Computed values

Compound & Symmetry & System & Theory & Result & observed \\
\hline
AlAs3Ga3P & Amm2 & - & PBE & unit-cell parameter a 4.022 angstrom; b-axis length 8.039 angstrom; lattice parameter c 11.36 angstrom & - \\
MgO8Zn7 & P3m1 & - & PBEsol & unit-cell parameter a 3.244 angstrom; lattice parameter c 20.82 angstrom & - \\
C2NbSi & R3m & substitutional arsenic on the carbon site (As_C) (3-fold site), 1 in every 14 substituted & PBE & unit-cell parameter a 3.248 angstrom; lattice parameter c 16.96 angstrom; average nearest-neighbor distance at the 3-coordinate dopant site 2.355 angstrom; change in cell volume per atom 4.114 % & - \\
GeZrO4 & P21/m & - & PBE & unit-cell parameter a 5.628 angstrom; b-axis length 3.715 angstrom; lattice parameter c 7.042 angstrom; mass per unit volume 5.260 g/cm³; average nearest-neighbor distance 1.857 angstrom; conventional unit cell angle β 102.3 degrees & - \\
zinc-blende AlP & F-43m & Ga substituting for Al, 1 in 16 & PBEsol & unit-cell parameter a 5.469 angstrom; average nearest-neighbor distance at the 4-coordinate dopant site 2.363 angstrom; change in cell volume per atom -0.102 % & - \\
HfO4Ti & Pmn21 & - & PBE & unit-cell parameter a 3.919 angstrom; b-axis length 6.249 angstrom; lattice parameter c 9.309 angstrom & - \\
AlInPSb & Pmm2 & substitutional silicon on the phosphorus site (Si_P), 1 in every 8 substituted & PBEsol & unit-cell parameter a 4.129 angstrom; b-axis length 4.287 angstrom; lattice parameter c 6.121 angstrom; average nearest-neighbor distance at the 4-coordinate dopant site 2.506 angstrom; change in cell volume per atom 0.427 % & - \\
As3Ga3In2P2 & Cm & - & PBEsol & unit-cell parameter a 13.44 angstrom; b-axis length 4.057 angstrom; lattice parameter c 9.950 angstrom & - \\
Al3CuPt & P3m1 & - & PBEsol & unit-cell parameter a 4.198 angstrom; lattice parameter c 5.029 angstrom & - \\
HgMgSe2 & P63mc & substitutional bromine on the selenium site (Br_Se) (next to 1 Hg and 3 Mg), 1 in every 16 substituted & r2SCAN & unit-cell parameter a 4.337 angstrom; lattice parameter c 14.04 angstrom; average nearest-neighbor distance at the 4-coordinate dopant site 2.951 angstrom; change in cell volume per atom 2.459 % & - \\
rhombohedral BN & - & - & rev-vdW-DF2 & unit-cell parameter a 2.513 angstrom; lattice parameter c 9.740 angstrom; mass per unit volume 2.321 g/cm³; average nearest-neighbor distance 1.451 angstrom; mean interlayer spacing ⟨d⟩ 3.247 angstrom & a = 2.504, c = 9.998 Å (3-layer polytype, powder XRD), density 2.29 g/cm³ (r-BN) \\
Be16SbTe15 & I-43m & - & r2SCAN & unit-cell parameter a 11.31 angstrom & - \\
Al5Rh2Ru3 & C2/m & substitutional tin on the aluminum site (Sn_Al) (next to 4 Rh and 4 Ru), x_Sn = 10% & PBEsol & unit-cell parameter a 12.73 angstrom; b-axis length 4.249 angstrom; lattice parameter c 5.196 angstrom; average nearest-neighbor distance at the 8-coordinate dopant site 2.630 angstrom; change in cell volume per atom 2.418 % & - \\
GaIn2PbSr2 & P3m1 & substitutional gold on the gallium site (Au_Ga), 1 in every 4 substituted & PBE & unit-cell parameter a 5.030 angstrom; lattice parameter c 8.338 angstrom; average nearest-neighbor distance at the 3-coordinate dopant site 2.895 angstrom; change in cell volume per atom -3.646 % & - \\
InP & - & substitutional tin on the indium site (Sn_In), x_Sn = 6.25% & PBE & unit-cell parameter a 5.978 angstrom; average nearest-neighbor distance at the 4-coordinate dopant site 2.623 angstrom; change in cell volume per atom 0.997 % & - \\
Mo2Zr Laves phase & - & substitutional hafnium on the zirconium site (Hf_Zr), 1 in every 8 substituted & r2SCAN & unit-cell parameter a 7.590 angstrom; average nearest-neighbor distance at the 16-coordinate dopant site 3.176 angstrom; change in cell volume per atom -0.250 % & - \\